Computed values

Task: estimate the r²SCAN+rVV10 result for cubic KNa2Bi (Fm-3m).
Answer: formation enthalpy -0.53 eV/atom

Task: estimate the DD-RSH-CAM with spin-orbit coupling result for wurtzite zinc monoselenide.
Answer: calculated smallest vertical gap relative to the band gap E_g, both from DD-RSH-CAM 0.00 eV and inverse screening length 1.22 Å⁻¹

Q: What does PBEsol with each end's own U and V give for lithiophilite (lithium manganese(II) phosphate) (element: Li)?
A: The average open-circuit voltage (OCV) for full lithium removal at the PBEsol+U+V level is 4.16 V.

Task: estimate the isotropic Eliashberg theory in PBEsol result for cubic Pb3Bi (Pm-3m) (mu star: 0.09).
Answer: T_c (isotropic Migdal–Eliashberg) 7.6 K and superconducting pairing gap 1.52 meV
Experiment gives Pb0.75Bi0.25 (alloy, amorphous) a superconducting temperature of 6.9 K (film).

Task: estimate the DFT-r2SCAN result for cubic aluminium nitride (AlN) (F-43m).
Answer: magnetic moment per atom 0.00 μB per atom

Q: What does py-sc-fermi give for tetragonal GaAl3N4 (I-42m) (density: 18, kelvin: 300, masses: electron 0.8 hole 5.01)?
A: The base-10 logarithm of the conduction-band electron concentration (cm⁻³) at T = 300 K is 16.4.

Q: What does DFT-r2SCAN give for hexagonal zinc monosulfide?
A: The average volume per atom is 19.6 Å³/atom.
When ZnS (P63mc) is measured, the volume is 19.81 Å³/atom (diffraction).

Task: estimate the RPA result for perovskite potassium trifluoronickelate (Pm-3m) (u change: 4.0).
Answer: nearest-neighbor exchange coupling J_1 (RPA, positive = antiferromagnetic) 8.33 meV